Simulation summary

Formula & Space group & System & Functional & Remark & Result & experimental value \\
\hline
rhombohedral ordered Mg0.5Zn0.5O & #166 & - & DFT (LDA) & doubtful: it includes the strain energy of another functional's geometry & energy per atom referenced to the C2/m atomic arrangement 2.928 meV/atom & - \\
BaPI & Cc & - & PET-OMat-S (machine-learned potential) & - & atomic volume 37.2 A^3/atom & - \\
monoclinic Cd4SSe2Te & #6 & uniaxially strained by +1.5% along [010] & DFT (PBE) & - & maximum first-shell Te–neighbour separation r_max 2.848 Å; average Poisson strain -0.519 % & - \\
orthorhombic LuSBr & #59 & - & rVV10 & - & formation enthalpy -2.15 eV per atom & - \\
rhombohedral GaP & #166 & ε_biax = +1% in the (11-20) plane, all other strains zero & hybrid DFT (HSE06) & - & calculated band-gap energy 1.40 eV & unstrained GaP (zincblende, F-43m): band gap 2.25 eV (300 K) \\
tetragonal HfZrGe2O8 & #82 & uniaxially strained by -0.5% along [110] & HSE06@PBE & - & calculated min. direct gap 6.053 eV & - \\
trigonal TaSiC2 & #156 & - & SevenNet-l3i5 (machine-learned potential) & - & formation enthalpy -0.08 eV per atom & - \\
tetragonal Sr2HfSnO6 & #123 & - & DFT (PBE) & - & effective mass of electrons 0.32 m_e & - \\
orthorhombic Ca2Si & #62 & uniaxially strained by -2% along [010] & SevenNet-0+D3(BJ) (machine-learned potential) & without LO-TO splitting & ω_max(Γ) 261 1/cm & - \\
tetragonal ZrO2 & #137 & +2.4% uniaxial deformation along [001], cell otherwise fixed & DFT (PBEsol) & - & average distance from each atom to its closest neighbor 2.069 Å; distance from zirconium to the closest atom in its first coordination shell 2.069 Å; maximum first-shell Zr–neighbour separation r_max 2.069 Å & - \\
Ga2InAlP4 & P3m1 & P3m1 order with 30% unlike pairs & HSE06@PBE & - & calculated band-gap energy 1.79 eV & - \\
monoclinic ordered Hf0.25Zr0.75O2 & #12 & - & SevenNet-l3i5 (machine-learned potential) & - & atomic volume 13.2 A^3/atom & - \\
monoclinic ordered MoS1.5Se0.5 & #11 & - & rev-vdW-DF2 & - & atomic volume 18.9 A^3/atom & - \\
SnAsSe & - & ultrathin sheet, with the lattice vectors of GeAsSe & revPBE & - & VBM depth below vacuum 5.07 eV & - \\
hexagonal ordered W0.5Mo0.5S2 & #187 & - & PBE+D3(BJ) & - & atomic volume 17.3 A^3/atom & - \\
rhombohedral InBSb2 & #160 & - & DFT (PBE) & - & elastic constant C13 36.63 GPa; elastic constant C33 113.3 GPa; elastic constant C44 23.29 GPa; Poisson's ratio νH in the Hill approximation 0.312; Vickers hardness HV from an empirical formula 3.218 GPa; polycrystalline longitudinal sound velocity 3.690 km s⁻¹ & - \\
cubic HfS2 & #205 & - & PET-MAD-S 1.6 (machine-learned potential) & - & formation enthalpy -1.58 eV per atom & - \\
rhombohedral Sc2Fe17C3 & #166 & uniaxially strained by -1.2% along [0001] & DFT (PBEsol) & - & lattice parameter along the a axis 8.314 Å; unit-cell parameter c 12.13 Å; density ρ 7.375 g cm⁻³; average distance from each atom to its closest neighbor 2.008 Å; distance from iron to the closest atom in its first coordination shell 1.820 Å; maximum first-shell Fe–neighbour separation r_max 2.939 Å & - \\
rock-salt PbSe & - & - & DFT (r2SCAN) & - & atomic volume 29.5 A^3/atom & volume 28.71 Å³/atom (diffraction) \\
monoclinic Ti5C2N3 & #12 & - & DFT (r2SCAN) & - & lattice parameter along the a axis 9.567 Å; lattice parameter b 4.267 Å; unit-cell parameter c 6.761 Å; density ρ 5.191 g cm⁻³; average distance from each atom to its closest neighbor 2.117 Å; interaxial angle β in the conventional cell 134.9 ° & - \\
trigonal Ti4Sn2CN & #164 & - & DFT (PBE) & - & N(E) within ~0.2 eV of EF 0.602 states/eV per atom & - \\
Pb3Sn2O7 & I4/mmm & - & DFT (PBEsol) & - & atomic volume 14.4 A^3/atom & - \\
monoclinic ordered HfS0.25Se1.75 & #8 & - & DFT (PBE) & doubtful: the gap is so narrow that the bands may be inverted & directional harmonic mean hole mass ⟨1/mh*⟩⁻¹ 0.284 m_e & - \\
trigonal CdIn2SnO4 & #164 & - & SevenNet-0 (machine-learned potential) & doubtful: it includes the strain energy of another functional's geometry & formation enthalpy -0.98 eV per atom & - \\
cubic Cs2RbAgF6 & #225 & - & PBE+D4 & - & atomic volume 21.7 A^3/atom & - \\
orthorhombic ordered Ge0.75Si0.25O2 & #65 & - & PBE0@PBE & - & calculated band-gap energy 4.48 eV & - \\
AgSeVO5 & Pbcm & -0.75% biaxial strain in the (100) plane & MACE-MPA-0 (machine-learned potential) & - & strain energy per atom 0.601 meV/atom; direction-averaged in-plane stress σip (positive for tension) -0.903 GPa & - \\
tetragonal TiNbN2 & #123 & uniaxially strained by -1% along [110] & rev-vdW-DF2 & - & N(E) within ~0.2 eV of EF 0.456 states/eV per atom; Fermi velocity averaged over the Fermi surface 7.938 10⁵ m/s; strain energy per atom 2.149 meV/atom; uniaxial stress σ (positive in tension) -6.582 GPa & - \\
SrCaRu2O6 & I-42m & +3% biaxial strain in the (100) plane & DFT (PBE) & - & magnetic moment 0.40 μ_B/atom & - \\
trigonal Cd3S2Te & #156 & (0001) plane strained biaxially by -2% & DFT (PBE) & - & lowest Γ-point phonon frequency excluding acoustic modes (imaginary reported as negative) 23.23 1/cm & - \\
GeSe & - & ultrathin sheet & HSE06@PBE & - & VBM depth below vacuum 4.36 eV & - \\
Sb2SeTe2 & - & sheet, +1.2% biaxial strain in its plane & DFT (PBEsol) & - & calculated band-gap energy 0.68 eV & - \\